According to r2SCAN+rVV10, InBe2Hg2CuTe6 in C2, monoclinic has a mean atomic volume of 28.4 Å³ per atom. At the r2SCAN+rVV10 level, In13Ge2B2As15S64 in P1, triclinic shows a mean atomic volume of 24.5 Å³ per atom. At the r²SCAN level, Bi7PmLa7IO32 in P2, monoclinic shows a mean atomic volume of 14.8 Å³ per atom. According to r²SCAN, LaB2C in Pmma, orthorhombic has a mean atomic volume of 13.0 Å³ per atom. According to r2SCAN+rVV10, ordered Sn0.5Si0.5F3 in R-3m, rhombohedral has a mean atomic volume of 11.6 Å³ per atom. Experiment gives Ca3SiO (Pnma) a volume of 20.98 Å³/atom (diffraction). According to r²SCAN, cubic antiperovskite Ca3SiO has a mean atomic volume of 20.7 Å³ per atom. According to r²SCAN, Be2MgY2Si2O10 in P21/c, monoclinic has a mean atomic volume of 10.2 Å³ per atom. According to r2SCAN+rVV10, TiTl2O5 in Pnma, orthorhombic has a mean atomic volume of 12.7 Å³ per atom. At the optB86b-vdW level, CaLi6Te4 in P42/nmc, tetragonal shows a mean atomic volume of 27.0 Å³ per atom. According to HSE06+D3, Li5SbTe in P4/mmm has a mean atomic volume of 17.8 Å³ per atom. At the r²SCAN level, Mo9Hf7Si8 in Pm, monoclinic shows a mean atomic volume of 16.2 Å³ per atom. According to r2SCAN+rVV10, TaHS2 in R3m, rhombohedral has a mean atomic volume of 15.2 Å³ per atom. At the HSEsol level, Cd8PbAg16Si7Se24S8 in Cm, monoclinic shows a mean atomic volume of 24.4 Å³ per atom. At the r²SCAN level, La2BC in P42/m shows a mean atomic volume of 24.2 Å³ per atom. At the r²SCAN level, AgIrY2 in Fm-3m, cubic shows a mean atomic volume of 21.5 Å³ per atom. According to r²SCAN, Cu4Si in P213, cubic has a mean atomic volume of 11.7 Å³ per atom. At the r²SCAN level, CsLaRh4As4 in P4/mmm shows a mean atomic volume of 21.7 Å³ per atom. At the r²SCAN level, Nb4O11 in C2, monoclinic shows a mean atomic volume of 11.7 Å³ per atom. According to r²SCAN, Ag2KSe2 in P4/mmm, tetragonal (without spin polarization) has a mean atomic volume of 25.1 Å³ per atom. According to r2SCAN+rVV10, LaCa3AsTe2Se in R3m, rhombohedral has a mean atomic volume of 29.8 Å³ per atom. According to r²SCAN, TiMn8Sr5Ba4O27 in R3m, rhombohedral has a mean atomic volume of 12.8 Å³ per atom. In the lab, GaCuCl4 (P-42c) shows a volume of 24.90 Å³/atom (288 K, diffraction). According to HSE, GaCuCl4 in I-4, tetragonal has a mean atomic volume of 28.2 Å³ per atom. According to r²SCAN, MgSiN in P-3m1, trigonal has a mean atomic volume of 13.5 Å³ per atom. At the r²SCAN level, LaYO4 in Cm, monoclinic shows a mean atomic volume of 14.1 Å³ per atom. At the r²SCAN level, TaTiC in P21/m, monoclinic shows a mean atomic volume of 13.5 Å³ per atom. According to r²SCAN, Ti5GeC2N2 in R-3m, rhombohedral has a mean atomic volume of 11.2 Å³ per atom. Measurements on Ba2TiO4 (P21/c) find a volume of 17.61 Å³/atom (diffraction). At the HSE level, β-barium orthotitanate shows a mean atomic volume of 17.8 Å³ per atom. At the r2SCAN+rVV10 level, Ba21P4S14 in C2/m (no spin) shows a mean atomic volume of 36.9 Å³ per atom. According to HSE, C53O in F-43m has a mean atomic volume of 5.6 Å³ per atom. According to rev-vdW-DF2, Sn2TeI2 in R-3m, rhombohedral has a mean atomic volume of 37.4 Å³ per atom. At the r²SCAN level, TaTi3N4 in Pm-3m, cubic shows a mean atomic volume of 9.8 Å³ per atom. According to r²SCAN, Ti5N6 in Cmc21 has a mean atomic volume of 10.2 Å³ per atom.